Simulation summary

rock-salt TiN (Fm-3m, no. 225) / revTPSS / total magnetic moment per atom 0.00 μ_B/atom
hexagonal HfIrSn (P-62m, no. 189) / r²SCAN, from the Fermi surface / average plasma frequency ω_p 2.97 eV
rhombohedral ZrNb3C4 (R-3m, no. 166) / r²SCAN / density 7.44 g/cm3 / decomposition energy ΔE_d (compound minus competing phases) 9 meV atom⁻¹ / cohesive energy 7.66 eV/atom / DOS at the Fermi level 0.34 per eV per atom
orthorhombic Ca2HfO4 (Pbca, no. 61) / HSE / calculated band-gap energy 6.07 eV
orthorhombic Cu8Cd3RhSn4Te8Se8 (Imm2, no. 44) / r²SCAN+rVV10 / total magnetic moment per atom 0.00 μ_B/atom
orthorhombic Bi4O4Se3 (Amm2, no. 38) / HSE / calculated E_g (direct) 1.63 eV
tetragonal NaAgO (I4/mmm, no. 139), neutral Va_O / HSE / net moment change per monovacancy (ΔM_vac) 0.00 Bohr magnetons
rhombohedral Fe12As5 (R32, no. 155) / r²SCAN / E_form 0.00 eV/atom
monoclinic Sr2Ga (C2/m, no. 12) / r²SCAN+rVV10 / total magnetic moment per atom 0.00 μ_B/atom
tetragonal BaAu2S2 (I41/amd, no. 141) / r²SCANh / calculated band-gap energy 2.50 eV; vs lab value: optical gap = 2.49 eV (at an unstated temperature)
NaSrBr3 (R-3) / HSE / calculated band-gap energy 5.63 eV
orthorhombic ScNbB3 (Cmcm, no. 63) / r²SCAN / density 5.38 g/cm3 / decomposition energy ΔE_d (compound minus competing phases) 26 meV atom⁻¹ / cohesive energy 6.67 eV/atom / DOS at the Fermi level 0.29 per eV per atom
calcite-type GaBO3 / HSE / calculated E_g (direct) 6.36 eV
triclinic Fe15Pt40Bi (P1, no. 1) / r²SCAN / shear modulus 62 GPa / elastic modulus 171 GPa
triclinic Cu8Ti15IrO40 (P1, no. 1) / HSE / density 5.04 g/cm3 / decomposition energy ΔE_d (compound minus competing phases) 69 meV atom⁻¹
monoclinic Cu2MgGeSe2S2 (C2, no. 5) / HSE / calculated band-gap energy 1.62 eV
(1 1 0) orthorhombic Cu2V2O7 surface (Fdd2, no. 43) / RPBE (remark: relaxed again to an a axis 6% longer than its try's) / RPBE adsorption energy of O 3.09 eV / RPBE adsorption energy of Cl 0.76 eV / RPBE adsorption energy of O relative to that of Cl 2.33 eV
orthorhombic Na2GeOS2 (Cmc21, no. 36) / r²SCAN / shear modulus 16 GPa / elastic modulus 40 GPa
tetragonal Mg2Au3 (I4/mmm, no. 139) / r²SCAN / calculated band-gap energy 0.00 eV
orthorhombic La3VO6 (Cmc21, no. 36) / r²SCAN / density 5.85 g/cm3 / decomposition energy ΔE_d (compound minus competing phases) 68 meV atom⁻¹ / cohesive energy 6.77 eV/atom
MnGa2Se4 (I-4) / r²SCAN / maximum magnetic moment on an individual atom 4.30 Bohr magnetons / magnetization 0.00 T / energy gain of the FM state over the most stable alternative spin configuration -8 meV per magnetic atom; vs lab value: ordered moment = 4.8 μB (for Mn, neutron powder diffraction at 4.2 and 3 K)
Rh4Sb3Te5 (R3), (10-11) surface / PET-MAD, on structures that it relaxed and DFT didn't (remark: on the SbTe side of (10−11), C next to Rh, O to Sb) / MLIP activation barrier E_a for CO2 dissociation from the gas phase at MLIP-optimized geometries 1.23 eV / dissociation barrier of adsorbed CO2 (MLIP, on MLIP-relaxed structures) 1.47 eV / E_TS for CO2 dissociation (relaxed and evaluated with an ML potential) 1.23 eV / MLIP energy of adjacent coadsorbed CO2 fragments (MLIP-relaxed structures) 0.83 eV
orthorhombic AuAsI (Cmcm, no. 63) / HSE / calculated band-gap energy 0.00 eV
hexagonal K6CdO4 (P63mc, no. 186), N_O / the study of a defect (r²SCAN+rVV10, against HSE06's band edges) / ΔE_f of the defect at midgap under optimal growth conditions for its formation 2.64 eV
orthorhombic Sr8CaCu7F32 (Immm, no. 71) / r²SCAN+U / calculated band-gap energy 3.33 eV
(0001) hcp Cd surface (P63/mmc, no. 194) / r²SCAN / E_surf 0.30 J m-2; vs lab value: Cd (phase not stated): mean surface energy = 0.675 J/m² (563 to 573 K)
(1 0 -1) monoclinic Li3Ba2TaN4 surface (C2/c, no. 15) / r²SCAN / E_surf 0.64 J m-2
CsCuO (Cmcm) / the study of doping limits (r²SCAN, against HSE06's band edges) / n-type doping limit below the conduction band minimum 0.17 eV / Fermi-level limit for hole doping, measured upward from the top of the valence band -0.85 eV
chalcopyrite ZnSiAs2 (I-42d) / the study of doping limits (r²SCAN+rVV10, against HSE06's band edges) / n-type doping limit below the conduction band minimum 0.39 eV / Fermi-level limit for hole doping, measured upward from the top of the valence band -0.40 eV / min(n-type doping limit below CBM, p-type doping limit above VBM) -0.40 eV
(1 1 2) orthorhombic SrRhSn4 surface (Cmcm, no. 63) / RPBE / E_surf 0.41 J m-2
trigonal Y3Zr2N4 (P-3m1, no. 164) / r²SCAN+D4 / total magnetic moment per atom 0.00 μ_B/atom
orthorhombic TmTe5 (Cmcm, no. 63) / r²SCAN+rVV10 (remark: 4f moments left out) / total magnetic moment per atom 0.00 μ_B/atom